Simulation summary

[r2SCAN] Mg₅Zn in No. 187: formation enthalpy = 0.01 eV atom⁻¹
[r2SCAN] Sr₄Ag₂N in No. 139: bulk resistivity at room temperature = 31.4 μΩ·cm
[r2SCAN+rVV10] NbS in No. 187, biaxial ε∥ = -2%, (101̄0) plane: DOS within ~0.2 eV of EF = 0.565 states/eV per atom, mean carrier speed at the Fermi energy = 5.949 10⁵ m/s, E_strain = 14.92 meV atom⁻¹, mean in-plane stress σ∥ (positive = tensile) = -7.812 GPa
[PBEsol] Ru₃LiSi₂ in No. 123, in the Ru₃ZnSi₂ lattice: DOS within ~0.2 eV of EF = 0.722 states/eV per atom, intraband plasma frequency ωp (isotropic average) = 6.445 eV, free-carrier plasma energy in the ab plane = 7.389 eV, Drude plasma energy ħω_p along the c axis = 3.924 eV, ρ0λ averaged over transport directions = 7.339 10⁻¹⁶ Ω m², (ρλ)_ab = 5.824 10⁻¹⁶ Ω m²
[BEEF-vdW] Ta₂HfW₅ in No. 115: formation enthalpy = 0.00 eV atom⁻¹
[BEEF-vdW] CaMgLaAg in P4mm: calculated VBM–CBM gap = 0.00 eV
[rVV10] In₃GaSe₃S in No. 8, at p = 2 GPa: lowest zone-centre optic mode frequency (negative when imaginary) = 42.02 cm-1
[r2SCAN+D3(BJ)-ATM] 2H-GaP, biaxial ε∥ = +0.5%, (112̄0) plane: calculated Eg (direct) = 1.727 eV [observed: GaP (wurtzite, P63mc): band gap 2.13 eV (nanostructure, 4 K)]
[HSE06] AgInTeSe in No. 1 (remark: doubtful: it includes the strain energy of another functional's geometry): formation enthalpy = -0.32 eV atom⁻¹
[PET-MAD-S 1.6+D3(BJ) (machine-learned potential)] Ga₂SSe₂ in No. 44 (remark: without LO-TO splitting): ω_max(Γ) = 384 cm-1
[r2SCAN] Ta₂VB₄ in No. 71: formation enthalpy = -0.79 eV atom⁻¹
[HISS+SOC] Ba₂Ag₂SeTeH₂ in No. 99 (remark: without LO-TO splitting): ω_max(Γ) = 832 cm-1
[evGW0@PBEsol] NaAlHf₂O₆ in No. 146: calculated VBM–CBM gap = 7.26 eV
[r2SCAN+D3(BJ)] Hf₂ZrSSe₅ in No. 156: crystal density = 6.503 g/cc, mean NN distance = 2.646 angstrom, unit cell dimension a = 3.741 angstrom, c-axis lattice parameter = 18.43 angstrom, average Zr-site bond length (6 nearest neighbors) = 2.680 angstrom
[HSE06] Ba₂CaPbSe₄ in No. 10, in the Ba₂CaPbTe₄ lattice: calculated VBM–CBM gap = 2.77 eV
[r2SCAN] Sc₂GaAl₃ in No. 166: crystal density = 3.763 g/cc, mean NN distance = 2.806 angstrom, unit cell dimension a = 5.323 angstrom, c-axis lattice parameter = 12.98 angstrom, average Ga-site bond length (6 nearest neighbors) = 2.653 angstrom
[r2SCAN] MgCuPdAu in Pmmm: average volume per atom = 14.9 Å3/atom
[r2SCAN] rutile-type RuO₂, uniaxial strain ε = +1.5% along [100]: calculated VBM–CBM gap = 0.00 eV [observed: unstrained RuO2 (P42/mnm): band gap 0 eV (a metal, no gap)]
[LDA] RbK₅P₂ in No. 156, biaxial ε∥ = +1.5%, (0001) plane (remark: without LO-TO splitting): ω_max(Γ) = 180 cm-1
[r2SCAN] Zr₂Rh₃Si in No. 166: DOS within ~0.2 eV of EF = 0.543 states/eV per atom, intraband plasma frequency ωp (isotropic average) = 4.596 eV, free-carrier plasma energy in the ab plane = 3.692 eV, Drude plasma energy ħω_p along the c axis = 6.008 eV, ρ0λ averaged over transport directions = 11.91 10⁻¹⁶ Ω m², (ρλ)_ab = 16.76 10⁻¹⁶ Ω m²
[PET-OMAD-S (machine-learned potential)] Pd₃PtAl₈ in No. 221: Voigt–Reuss–Hill shear modulus = 44.94 GPa, Young's modulus (Voigt–Reuss–Hill average) = 120.3 GPa, highest Γ-point phonon frequency of the simulation cell = 325.4 cm-1, ΔH_mix relative to PdAl₂ (Fm3̄m) and PtAl₂ (Fm3̄m) = 1.552 meV atom⁻¹, Voigt-Reuss-Hill Poisson ratio ν_VRH = 0.339, longitudinal acoustic velocity (polycrystalline average) = 5.575 km s⁻¹
[HSE03] ZrPtPdMg in No. 216: DOS within ~0.2 eV of EF = 0.522 states/eV per atom, mean carrier speed at the Fermi energy = 6.396 10⁵ m/s, Voigt–Reuss–Hill shear modulus = 38.85 GPa, Young's modulus (Voigt–Reuss–Hill average) = 106.9 GPa, elastic modulus C11 = 174.4 GPa, elastic modulus C12 = 129.0 GPa
[HSE12] GaTe in No. 42, in the AlTe lattice: calculated Eg (direct) = 1.903 eV [observed: GaTe (P63/mmc): smallest direct gap 1.45 eV (film, optical transmission)]
[r2SCAN] ZnInGa3 in Cm: DOS within ~0.2 eV of EF = 0.342 states/eV per atom